titanium diselenide (TiSe2) (space group R-3m, No. 166) was studied in HSE06+D3(BJ), where its calculated energy gap equals 0.00 eV. Experiment gives TiSe2 (1T, normal state (1x1x1), P-3m1) a band gap of 0.08 eV (300 K, ARPES).

SmOF (space group Pnma) was studied in PBEsol, where its magnetization M equals 1.67 Bohr magnetons per atom.

The (010) surface of CaTi2WO8 (space group C2/m) (9.6 Å film) was studied in PBEsol, where its valence band maximum below the vacuum level equals 7.05 eV.

Within HSE06, a neutral native C interstitial in W2Cr2CN3 (space group P-6m2, No. 187) (32-atom cell, chemical potentials of the pure elements) (remark: doubtful: it includes the strain energy of another functional's geometry) is found to have an energy of formation of 3.32 eV.